DFT results

Within GFN1-xTB (tight binding), GeSi3 (P3m1) (-1.6% biaxial strain in the (0001) plane) (remark: doubtful) is found to have a mean electron mass of 0.35 electron masses. antifluorite Na2S (Fm-3m) was studied in LDA, where its calculated band gap equals 2.31 eV. Within r²SCAN, face-centered cubic Pt (-1.5% biaxial strain in the (001) plane) is found to have a density of states within about 0.2 eV of the Fermi level of 1.706 states/eV per atom, a mean Fermi velocity of 4.326 10⁵ m/s, a Drude plasma energy (mean over directions) of 9.019 eV, a Drude plasma energy (in the basal plane) of 9.048 eV, a Drude plasma energy (along c) of 8.960 eV and a resistivity times mean free path, ρλ (mean over directions) of 3.611 10⁻¹⁶ Ω m². In the lab, unstrained Pt (Fm-3m) shows a plasma energy of 5.15 eV (Drude fit by eye to infrared optical constants) and a plasma energy of 6.6 eV (300 K, infrared Drude fit). RbLi3I4 (Pm-3m) was studied in PBEsol, where its volume equals 33.8 Å³ per atom. Within LDA, TaMo3 (P4/mmm, no. 123) (on the lattice of WMo3) is found to have a mean Fermi velocity of 6.958 10⁵ m/s. Within PBEsol, zinc-blende AlAs (F-43m) (at 1 GPa) (remark: without LO-TO splitting) is found to have a top optical phonon of 359 cm⁻¹. In the lab, AlAs (zinc blende, F-43m) at ambient pressure shows a highest zone-centre phonon of 363 cm⁻¹ (Raman). Mg2ZnO3 (I4/mmm, no. 139) was studied in HSE06@PBE, where its calculated band gap equals 4.31 eV. Within PBEsol on HSE06 bands + spin-orbit coupling, rutile GeO2 (+1.5% biaxial strain in the (001) plane) is found to have an electron mobility at 300 K (mean over directions) of 354.9 cm²/(V s), an electron mobility at 300 K (in the strained plane, on average) of 314.5 cm²/(V s) and an electron mobility at 300 K (normal to the strained plane) of 435.7 cm²/(V s). Within PBEsol, Ti2VC2N (I4mm, no. 107) is found to have a lattice constant a of 2.966 Å, a lattice constant c of 12.68 Å, a density of 5.497 g/cm³ and a mean distance to the nearest neighbour of 2.085 Å. Al3P2Sb (I-4m2, no. 119) was studied in WC (remark: doubtful), where its mean electron mass equals 0.32 electron masses. Within PET-MAD-S 1.6 (machine-learned potential), rock-salt HfC (Fm-3m) (at 8 GPa) is found to have a volume of 12.1 Å³ per atom. Within PBE, hcp Cd (P6_3/mmc, no. 194) is found to have a mean Fermi velocity of 12.24 10⁵ m/s, a Drude plasma energy (mean over directions) of 8.072 eV, a Drude plasma energy (in the basal plane) of 7.732 eV, a Drude plasma energy (along c) of 8.713 eV, a resistivity times mean free path, ρλ (mean over directions) of 10.80 10⁻¹⁶ Ω m² and a resistivity times mean free path, ρλ (in the basal plane) of 11.21 10⁻¹⁶ Ω m². Within PBEsol, zinc-blende BP (F-43m, no. 216) (+2.4% uniaxial strain along [001]) is found to have a mean electron mass of 0.31 electron masses. In the lab, unstrained BP (zincblende, F-43m) shows an electron mass of 0.67 m_e (300 K). InBP2 (P-4m2) was studied in PET-OMAD-S (machine-learned potential), where its volume equals 17.5 Å³ per atom. Within r²SCAN, rock-salt ScAs (Fm-3m, no. 225) is found to have a resistivity at 300 K of 17.6 μΩ cm. When ScAs (Fm-3m) is measured, the resistivity is 219 μΩ cm (powder, 300 K, four-lead). Within PBE0@PBE, zinc-blende MgSe (F-43m, no. 216) is found to have a calculated band gap of 4.25 eV. Experiment gives it a band gap of 4.05 eV (zinc blende, 300 K). Within r²SCAN, fluorite-type SrF2 is found to have a volume of 16.1 Å³ per atom. As measured, SrF2 (Fm-3m) has a volume of 16.26 Å³/atom (diffraction). L12 LaTl3 was studied in PET-OMAD-S (machine-learned potential), where its volume equals 27.7 Å³ per atom. Within r²SCAN, Ta3Ru2Al (P4/mmm, no. 123) is found to have a resistivity times mean free path, ρλ (along c) of 52.82 10⁻¹⁶ Ω m². Within r²SCAN, TaTiMo (P3m1, no. 156) (on the lattice of TaWMo) is found to have a calculated band gap of 0.00 eV. B2NP (I-42d) was studied in GFN1-xTB (tight binding), where its elastic constant C13 equals 138.8 GPa, its elastic constant C33 equals 442.6 GPa, its elastic constant C44 equals 242.8 GPa, its Poisson's ratio (Hill average) equals 0.171, its Vickers hardness (empirical estimate) equals 30.98 GPa and its longitudinal speed of sound in a polycrystal equals 12.74 km/s. InAlPAs (P3m1, no. 156) (+1.5% biaxial strain in the (0001) plane) was studied in GFN1-xTB (tight binding), where its energy relative to the unstrained cell equals 4.084 meV/atom and its mean in-plane stress, positive in tension equals 1.837 GPa. TiRuAl2 (F-43m, no. 216) was studied in PBE, where its volume equals 14.6 Å³ per atom. Within PET-OMat-S (machine-learned potential), antiperovskite Sc3InB (Pm-3m) is found to have a lowest optical phonon at the zone centre (negative if imaginary) of 117.5 cm⁻¹.